Simulation summary

Ti3O5(OH)2 (C2/m, #12) by HSE06 → calculated E_g 4.89 eV; vs experimental value: Ti3O5(OH)2 (layered trititanate, C2/m): band gap = 3.65 eV (nanostructure, UV-vis diffuse reflectance)
LiGaO2 (Pna21), on the r2SCAN structure by DD-r2SCANH with spin-orbit coupling → calculated smallest direct band-gap energy E_g,dir 6.84 eV; vs experimental value: optical gap = 5.6 eV (at an unstated temperature, on a sample made by ion exchange)
cubic KZnF3 by PBE+D3 → bulk modulus K 74 GPa; vs experimental value: bulk modulus = 79.97 GPa (perovskite, 295 K, adiabatic, ultrasonic pulse)
Ca2N (R-3m, #166) by r2SCAN+D4 → bulk modulus K 37 GPa; vs experimental value: bulk modulus = 45 GPa (synchrotron powder XRD in a diamond-anvil cell at room temperature)
Mn2Al3Si3O11(OH)3 (P21/m, #11) by LAK → enthalpy of formation -2.62 eV/atom
benitoite-type BaTiSi3O9 by r2SCAN → enthalpy of formation -3.20 eV/atom
cotunnite-type SnCl2 by revPBE (remark: it relaxed far from the starting structure) → calculated smallest direct band-gap energy E_g,dir 2.94 eV; vs experimental value: band gap = 3.9 eV (300 K, diffuse reflectance)
RbBO2 (R-3c, #167) by r2SCAN+D4 → unit-cell parameter a 13.168 Å, cell parameter along the c axis 7.622 Å; vs experimental value: a = 13.21, c = 7.78 Å
wurtzite-stannite Cu2CdSiS4, with r2SCAN cell and atomic positions by HSE06 with spin-orbit coupling → calculated smallest direct band-gap energy E_g,dir 2.33 eV; vs experimental value: band gap = 2.45 eV (orthorhombic)
KEuSiS4 (P21, #4) by RPBE → volume per atom 28.7 Å3/atom; vs experimental value: volume = 24.64 Å³/atom (170 K, diffraction)
full-Heusler Pd2HfIn by r2SCAN → E_coh 4.99 eV/atom
Ta4AlC3 MAX phase by r2SCAN → unit-cell parameter a 3.089 Å, cell parameter along the c axis 24.614 Å; vs experimental value: a = 3.09, c = 23.7 Å (β)
chalcopyrite LiInTe2 by r2SCAN0 → volume per atom 32.9 Å3/atom
CsYCdSe3 (Cmcm, #63) by vdW-DF3-opt2 → volume per atom 30.8 Å3/atom; vs experimental value: volume = 30.91 Å³/atom (153 K, diffraction)
Nb5Ga3 (I4/mcm, #140) by B3LYP → unit-cell parameter a 10.414 Å, cell parameter along the c axis 5.094 Å; vs experimental value: a = 10.306, c = 5.07 Å (W5Si3 type)
TbB4 (P4/mbm, #127) by revPBE → enthalpy of formation -0.59 eV/atom
Bi4GeTe7 (P-3m1, #164), at the r2SCAN+rVV10 geometry by G0W0 from PBE → calculated E_g 0.89 eV; vs experimental value: band gap = 0.21 eV (powder, temperature dependence of resistivity in the intrinsic region)
K2NiF4-type Sr2RuO4 by HSEsol → enthalpy of formation -2.27 eV/atom
cubanite (CuFe2S3) (Pnma, #62) by revTPSS → calculated smallest direct band-gap energy E_g,dir 0.45 eV
Bi3(TeO6)(BO3) (P63), on the r2SCAN structure by G0W0 from r2SCAN, plus r2SCAN's shift by spin-orbit coupling → calculated E_g 4.06 eV
rock-salt TiN (Fm-3m) by PBE0 → unit-cell parameter a 4.206 Å; vs experimental value: a = 4.23 Å
skutterudite CoSb3 by rev-vdW-DF2 (remark: without LO-TO splitting) → ω_max(Γ) 263 cm⁻¹; vs experimental value: highest zone-centre phonon = 275 cm⁻¹ (infrared reflectivity)
rocksalt RbBr by HSE06+D3 (remark: without LO-TO splitting) → ω_max(Γ) 96 cm⁻¹; vs experimental value: RbBr (Fm-3m): highest zone-centre phonon = 88 cm⁻¹ (film, far-infrared transmission)
Th2Se5 (Pbcn, #60), with r2SCAN cell and atomic positions by an optimally tuned hybrid with spin-orbit coupling → calculated E_g 1.39 eV
double perovskite Cs2NaFeCl6 (Fm-3m) by BEEF-vdW → spin moment at the Fe site 3.90 μB; vs experimental value: ordered moment = 3.4 μB (for Fe, 1.5 K, neutron powder diffraction)
BaHgSe2 (Pmc21), on the r2SCAN+rVV10 structure by G0W0 from HSE06 → calculated E_g 2.02 eV; vs experimental value: band gap = 1.56 eV (optical diffuse reflectance spectroscopy)
AlB2-type YB2 (P6/mmm) by HSE06+D3 → enthalpy of formation -0.72 eV/atom
Na2O (Fm-3m) by r2SCAN+rVV10 → unit-cell parameter a 5.477 Å; vs experimental value: a = 5.56 Å (fcc, 298 K)
LaCuOTe (P4/nmm, #129), with r2SCAN cell and atomic positions by LC-ωPBE → calculated E_g 6.51 eV; vs experimental value: band gap = 2.4 eV (powder, optical measurement)
URu2Si2 (I4/mmm, #139) by MS2 (remark: in its own antiferromagnetic order) → magnetic moment per atom 0.00 μ_B/atom
orthorhombic Sb2Se3 (Pnma, #62) by B3LYP (remark: without LO-TO splitting) → ω_max(Γ) 238 cm⁻¹; vs experimental value: highest zone-centre phonon = 213.3 cm⁻¹ (orthorhombic Pbnm, single crystal, Raman spectroscopy)
perovskite GdScO3 by r2SCAN+D4 → enthalpy of formation -3.87 eV/atom